Calculated properties

Crystal & Symmetry & Functional & Remark & Result & lab value \\
\hline
cubic cadmium fluoride & - & revPBE & without LO-TO splitting & highest zone-center phonon 272 cm⁻¹ & highest zone-centre phonon = 315 cm⁻¹ (300 K, Raman scattering) \\
rock-salt MgS & Fm-3m & OFR2 & - & lattice constant a 5.162 Å & a = 5.2 Å (cubic, 298 K) \\
L12 ZrRh$_{3}$ & - & DFT-r2SCAN & - & elastic constant C44 150 GPa; elastic constant C66 150 GPa & - \\
CoGa$_{3}$ & No. 136 & rVV10 & - & magnetic moment 0.00 μB per atom & - \\
zinc-blende ZnSe & F-43m & PBE0 & without LO-TO splitting & highest zone-center phonon 203 cm⁻¹ & highest zone-centre phonon = 205 cm⁻¹ (zinc blende, powder, 300 K, Raman scattering) \\
trinickel phosphide & No. 82 & OFR2 & - & lattice constant a 8.861 Å; lattice constant c 4.326 Å & a = 8.954, c = 4.386 Å (tI32) \\
Ba2SmInSe5 & Cmc21 & PBE+D3 & 4f levels left out & calculated band gap 1.07 eV & - \\
B1 niobium carbide & - & BEEF-vdW & - & bulk modulus 298 GPa & bulk modulus = 296 GPa \\